Calculated properties

| crystal | symmetry | system | theory | result | experimental value |
|---|---|---|---|---|---|
| Fe3Ge2 | P-6m2 | - | PBEsol | a 3.940 angstrom; c-axis length 4.829 angstrom; density ρ 8.000 g/cm³; mean distance to the closest neighbouring atom 2.345 angstrom; shortest interatomic contact 2.275 angstrom | - |
| ordered SnS1.5Se0.5 | Cm | atomically thin sheet, thickness of 2 layers | LDA | hole effective mass (harmonic mean over directions) 0.438 m₀ | - |
| β-cristobalite silica | I-42d | Al_{Si} defect, (001)-oriented, in-plane biaxial strain of +1%, 1 of 8 sites doped | PBEsol+D3 | net μ_spin per cell 1 μB; largest atomic spin magnetic moment 0.170 μB | - |
| Ga3NPAs | Cm | - | PBEsol | average volume per atom 17 Å^3/atom | - |
| face-centered cubic palladium (0 0 1) surface | - | film 5.8 angstroms in thickness | PBEsol | vacuum work function 5.3 eV | Pd (Fm-3m): work function 5 eV (photoelectric) |
| hexagonal close-packed lead (0001) surface | - | film 14.6 angstroms in thickness | PBE | vacuum work function 3.6 eV | Pb (Fm-3m): work function 4.14 eV (photoelectric) |
| VNbO5 (0 1 0) surface | Cm | film 7.4 angstroms in thickness | MACE-MPA-0+D3(BJ) (machine-learned potential) | surface energy σ 0.6 J m-2 | - |
| wurtzite gallium phosphide (11-20) surface | - | film 3.8 angstroms in thickness | rSCAN | conduction band minimum below the vacuum level 3.9 eV | GaP (F-43m): electron affinity 3.8 eV |
| ordered Ge0.4Si0.6 | P-1 | As_{Si} defect (next to 3 Ge and 1 Si), 1/18 substitution | r²SCAN | calculated max. energy gap near EF 0.603 eV; calculated energy of the lowest unoccupied state relative to the highest occupied state 0.000 eV | - |
| 1T-titanium diselenide | P-3m1 | - | r2SCAN+D3(BJ) | DOS within ~0.4 eV of EF 0.237 states/eV per atom | - |
| Y4LaN5 (11-20) surface | R-3m | film 3.5 angstroms in thickness | r2SCAN+rVV10 | calculated Eg 1.0 eV | - |
| tantalum diselenide (TaSe2) | P6_3/mmc | atomically thin sheet, 1-layer-thick film | r2SCAN+rVV10 | DOS within ~0.2 eV of EF 0.768 states/eV per atom | - |